When Al2UO6 (space group P42/mnm) is calculated with DD-r2SCANH with spin-orbit coupling, the smallest vertical gap relative to the band gap E_g, both from DD-r2SCANH is 0.08 eV.

When Cs₂Ba(TeO₃)₂ (space group R3̄m) is calculated with r2SCAN+rVV10, the formation energy is -1.85 eV atom⁻¹.

We ran r2SCAN+rVV10 on KSr₂SbS₄ (space group Cm) and found that its net magnetization is 0.00 μB/atom.

We ran r2SCAN+rVV10 with independent particles and HSE06's gap, at 589 nm on K₂SnO₂ (space group P2₁2₁2₁) and found that its optical birefringence at λ = 589 nm (provided ħω is below the direct bandgap) is 0.128 and its refractive index at 589 nm (for photon energies below the direct gap) is 2.01.

When RbAuN4 (space group I4/mmm) is calculated with r²SCAN, the formation energy is -0.03 eV atom⁻¹.

When CsCuS (space group Cmcm) is calculated with HSE, the atomic volume is 34.6 Å^3/atom.

We ran r²SCAN on LaIn₃ (space group Pm3̄m) and found that its crystal density is 7.41 g/cm³, its energy of cohesion is 3.37 eV atom⁻¹ and its DOS at the Fermi level is 0.58 per eV per atom.

When La6In2C (space group Fm-3m) is calculated with r²SCAN, the net magnetization is 0.16 μB/atom.

When beta-MgH₂ (space group Pa3̄) is calculated with HSE, the calculated smallest direct band-gap energy E_g,dir is 4.35 eV.

When B2 CsCl is calculated with HSE, the calculated E_g is 6.66 eV. In the lab, it shows a band gap of 8.3 eV.

We ran optB86b-vdW on GeBrCl₄ (space group P3̄) and found that its atomic volume is 35.7 Å^3/atom.

We ran r2SCAN+rVV10, quasi-harmonic to first order on zinc-blende ZnSe and found that its average linear CTE at room temperature (r2SCAN) is 7.2 ×10⁻⁶ K⁻¹, its linear thermal expansivity α averaged from 300 K to 1000 K using the r2SCAN meta-GGA is 7.7 ×10⁻⁶ K⁻¹, its r2SCAN Grüneisen parameter γ at room temperature is 0.83 and its r2SCAN thermal pressure coefficient at room temperature is 1.45 MPa/K. Experiment gives it a linear thermal expansion coefficient of 7.6 10⁻⁶/K (300 K) and a Grüneisen parameter of 0 (zincblende, low-temperature limit, from thermal expansion).

We ran r²SCAN on SmIr₃B₂ (space group P6/mmm) and found that its relative width of the superconducting gap distribution on the Fermi surface (r2SCAN functional) is 91 %, its coherence length ξ of the defect-free superconductor calculated with the r2SCAN functional is 87 nm, its r2SCAN London penetration depth λ_L in the clean limit is 62 nm, its λ_ep⟨(ħω)²⟩ with the r²SCAN functional is 374 meV², its α²F-weighted log-average phonon energy from r2SCAN is 9.8 meV and its B_c(0 K) is 47 mT.

We ran r²SCAN on NaBi₃O₄Br₂ (space group Amm2) (remark: without LO-TO splitting) and found that its highest-frequency Γ mode without LO–TO splitting is 558 1/cm.

We ran r²SCAN on GaPO₄ (space group Imma) and found that its ε_inf is 2.78, its minimum optical vibrational frequency is 85 1/cm, its highest optical phonon frequency for q → 0 including the nonanalytic term is 1289 1/cm and its inverse effective dielectric constant (1/ε_∞ − 1/ε_0) is 0.214. In experiments on GaPO4 (P3121), the electronic permittivity is 2.57 (optical).

When Mg₂BiI (space group R3̄m) is calculated with GGA-PBE, the net magnetization is 0.00 μB/atom.

When CuNbSe₂ (space group P6₃mc) is calculated with r2SCAN+rVV10, the net magnetization is 0.00 μB/atom.

When Mn(OH)Br (space group P63mc) is calculated with r2SCAN+rVV10, the calculated E_g is 2.84 eV.

When Os₂AlSi (space group Pmma) is calculated with r²SCAN, the atomic volume is 13.0 Å^3/atom.

When TaVC₂ (space group R3̄m) is calculated with r²SCAN, the atomic volume is 10.1 Å^3/atom.

When Cs3BaF5 (space group R3m) is calculated with r²SCAN, the net magnetization is 0.00 μB/atom.

When Li₄AgH₃ (space group I4mm) is calculated with r2SCAN, for the best-conducting or the mean polarisation, the interband onset energy (interband ε₂ = 1, best-conducting or average polarisation) is 0.31 eV and the lowest plasmon energy (best-conducting or mean polarization) is 2.07 eV.

We ran r2SCAN+rVV10 on SrCaPd₂N₂ (space group Pmmm) and found that its net magnetization is 0.00 μB/atom.

When Ba₂FeIO₆ (space group Fm3̄m) is calculated with r²SCAN (remark: the magnetic order is undecided), the net magnetization is 0.00 μB/atom.

When Zr₂Ni₂InSb (space group P4̄m2) is calculated with r2SCAN+rVV10, the formation energy is -0.72 eV atom⁻¹.

When Ti₃Sn (space group Pm3̄n) (without spin polarization) is calculated with r²SCAN, the atomic volume is 17.9 Å^3/atom.

We ran r²SCAN on NbTcSb (space group F-43m) and found that its atomic volume is 20.1 Å^3/atom.

We ran r2SCAN, of the electrons alone, at long wavelengths on Cs₂Na₂ZrTe₄ (space group C222) and found that its birefringence δ is 0.111 and its refractive index is 2.023.

We ran r2SCAN+rVV10 on ArZrCl₃ (space group P6₃/mmc) and found that its maximum local magnetic moment is 0.07 Bohr magnetons, its volume magnetization μ_0M is 0.01 T and its magnitude of the spin polarisation of the Fermi-level density of states is 10 %.

When LiMg₄Au₅Ge₅ (space group I4̄) is calculated with GGA-PBEsol, the net magnetization is 0.00 μB/atom.

When CsSbS₂ (space group C2/c) is calculated with r²SCAN, the static relative permittivity is 14.3.

We ran perturbation theory (r2SCAN) on GeP₂ (space group Pbam) (temperature: 300, bands: hse06, carriers: holes, doping: 19) and found that its high-frequency dielectric constant used as input to AMSET is 8.7.